Simulation summary

Crystal; Symmetry; System; Method; Remark; Result; experiment
InGaN2; #156; (11-20) surface, 6.7 Å film; HSE06@PBE; -; computed minimum direct energy gap 1.815 eV; In0.5Ga0.5N (alloy, wurtzite, P63mc): band gap 1.75 eV (film, 295 K, optical absorption)
Th3Co3Sn2Pb; #38; -; PET-OMat-S (machine-learned potential); -; formation energy from the elements -0.45 eV per atom; -
Ga4As3P; #215; Ge replacing Ga, 1 in 16; PBE; -; "lattice parameter a 5.709 Å; doped-site bond distance d_avg, averaged over the 4 nearest neighbours 2.511 Å; volume change per atom 1.145 %"; -
GeTiO4; Cmmm; V substituting for Ti, 1 in 4; PBEsol; -; "net spin magnetic moment per cell 0.999 μB; maximum spin magnetic moment on a single atom 0.813 μB"; -
TiWSi4; #22; (110) surface, 8.2 Å film; rev-vdW-DF2; doubtful: it includes the strain energy of another functional's geometry; surface energy γ 2.59 J/m2; -
BaSrPI; #160; (11-20) surface, 4.6 Å film; HSE06@PBE; -; computed energy gap 1.98 eV; -
TiNb2N3; #11; -; PBEsol; -; density of states N(E) averaged over approximately E_F ± 0.4 eV 0.371 states/eV per atom; -
WVS4; P-6m2; Nb substituting for W, 1 in 4; HSE06; -; "net spin magnetic moment per cell 3.928 μB; maximum spin magnetic moment on a single atom 1.006 μB"; -
NaLi3Ge8N12; #8; -; PET-OMat-S (machine-learned potential); -; "aggregate shear-wave velocity V_S 4.223 km s⁻¹; θ_D from elastic constants 612.3 K"; -
ScInN2; C2/m; (010) surface, 8.1 Å film; PBEsol; -; "average distance from each atom to its closest neighbor 2.174 Å; slab thickness d between the centres of the outermost atoms 6.493 Å; minimum nearest-neighbour distance 2.035 Å"; -
zinc-blende AlP; F-43m; (110) surface, 3.9 Å film; LDA; -; IP 6.20 eV; -
TlGaSeTe; #160; -; r2SCAN+D3(BJ); -; computed minimum direct energy gap 0.285 eV; -
lithium nitride hydride; -; (001) thin film, about 10 Å thick, with Ag for the outermost Li; PBEsol; -; IP 4.80 eV; -
Ga3AsSb2; #156; Se replacing Sb (site 2 of 2), 1 in 8; PBE; doubtful: it includes the strain energy of another functional's geometry; substitution energy E_sub -0.23 eV; -
BiSbS3; Cm; neutral Sb vacancy (5-fold site), 30-atom cell; PBE+D3(BJ); doubtful: the moment doesn't fit the electron count, so bands are partly filled on this k-mesh; "net spin magnetic moment per cell 0.622 μB; maximum spin magnetic moment on a single atom 0.054 μB"; -
Fe5Co; #65; -; PBE; -; magnetization M 2.24 μB/atom; -
β-InSe; P63/mmc; I substituting for Se, 1 in 16; LDA; doubtful: it includes the strain energy of another functional's geometry; substitution energy E_sub 0.31 eV; -
SnWS2Te2; #156; -; r²SCAN; -; computed energy gap 0.00 eV; -
Li2MnFeAs2O8; #26; -; HSE06; not the ground state; computed energy gap 2.44 eV; -
SnGe2Te3; #8; (010) surface, 4.3 Å film; TPSS; -; IP 4.65 eV; -
GaAl5AsP5; #25; -; HSE06; -; "computed largest energy gap near the Fermi level 2.180 eV; computed HOMO-LUMO energy gap ΔE_HL 2.180 eV"; -
GeSi2O6; #5; -; SevenNet-l3i5 (machine-learned potential); -; volume per atom 13.6 Å³ per atom; -
PbSnSeTe; R3m; (11-20) surface, 4.4 Å film; SCAN; -; computed minimum direct energy gap 1.298 eV; -
Sn3GeTe3Se; #160; -; PET-OMat-S (machine-learned potential); -; "C44 24.15 GPa; highest Gamma-point phonon wavenumber of the calculated cell 132.8 cm-1; mixing energy relative to Sn3GeTe4 and Sn3GeSe4 in the R3m structure 4.851 meV per atom; Poisson's ratio (Voigt–Reuss–Hill average) 0.271; polycrystalline longitudinal elastic wave velocity v_l 2.865 km s⁻¹; aggregate shear-wave velocity V_S 1.605 km s⁻¹"; -
FeSe; P4/nmm; sheet, 1 layer; PBE; doubtful: it includes the strain energy of another functional's geometry; formation energy from the elements -0.25 eV per atom; -
MoNiSi; -; (110) thin film, about 10 Å thick (on the ordered crystal's own axes), with Nb for the outermost Mo; r²SCAN; -; "density of states N(E) averaged over approximately E_F ± 0.2 eV 0.612 states/eV per atom; spin polarization near the Fermi level 45.89 %; maximum spin magnetic moment on a single atom 1.099 μB"; -
TiSnS2Se2; P2/m; sheet, 1 layer; LDA; -; density of states N(E) averaged over approximately E_F ± 0.2 eV 0.177 states/eV per atom; -
Hf2SeTe3; #156; Bi replacing Te (site 3 of 3), 1 in 12; PBE; doubtful: it includes the strain energy of another functional's geometry; substitution energy E_sub 1.66 eV; -
NaYC2O6; C2; B substituting for C, 1 in 6; PBE; -; "lattice parameter a 7.056 Å; length of lattice vector b 5.117 Å; c 7.442 Å; doped-site bond distance d_avg, averaged over the 3 nearest neighbours 1.372 Å; volume change per atom 1.324 %"; -
vanadium diselenide; #164; -; PBE+D3(BJ); -; "lattice parameter a 3.294 Å; c 5.991 Å"; a = 3.352 Å
Mo2SeS3; -; In substituting for Mo (next to 4 S and 2 Se) in a sheet, 25% In; PBE; -; "net spin magnetic moment per cell 1 μB; maximum spin magnetic moment on a single atom 0.152 μB"; -
Bi4Se5S; #6; -; r2SCAN+D4; -; volume per atom 28.9 Å³ per atom; -